Calculated properties

Calculations on ScCu₂Zn₂Ga₂ (No. 12) with DFT-r2SCAN yield a states at the Fermi level of 0.27 per eV per atom. Calculations on SrMgAg₄Al₂ (No. 166) with DFT-r2SCAN yield a width of hyperbolic range of 0.00 eV and a mean interband ε2 from 800 to 2500 nm of 29. With DFT-r2SCAN, we obtain for LaRh₂GeN (No. 63) a permittivity at 633 nm (ε1) of -1.1 and a permittivity at 633 nm (ε2) of 15. Calculations on CaMg6Ga6 (Immm) with DFT-r2SCAN yield a field gradient Vzz (Ca) of -0.63 ×10²¹ V/m², a field gradient's asymmetry (Ca) of 0.63, a quadrupole coupling size (Ca) of 0.622 MHz and a highest NQR line (Ca) of 0.128 MHz. With DFT-r2SCAN, we obtain for CoPtSi₄ (No. 123) (remark: metallic, and in good metals electrons carry most of the heat) an electronic thermal conductivity by Wiedemann Franz at 300 K of 51 W/(m K), a bulk over shear modulus of 3.00, a longitudinal sound speed of 6.00 km/s, a transverse sound speed of 2.88 km/s, a mean sound speed of 3.24 km/s, a Debye temperature of 399 K and a minimum lattice thermal conductivity of 1.1 W/(m K). With DFT-r2SCAN, we obtain for Sr₃Pd₂₀Si₆ (No. 225) a reflectance (450 nm) of 45 %, a reflectance (550 nm) of 48 %, a reflectance (633 nm) of 59 % and a reflectance (650 nm) of 60 %. Calculations on half-Heusler LiAlSn (F-43m) with DFT-r2SCAN yield an electron density of states mass of 0.91 m_e, an effective density of conduction states at 300 K of 2.2e+19 per cm³, a distance to the next conduction band of 0.26 eV, a hole mass of 0.16 m_e, a hole density of states mass of 0.74 m_e and an effective density of valence states at 300 K of 1.6e+19 per cm³. Calculations on C₁₁H₁₀N₂ (No. 2) with r2SCAN+rVV10 yield a volume of 9.2 Å³/atom. Measurements on it find a volume of 9.81 Å³/atom (150 K, diffraction).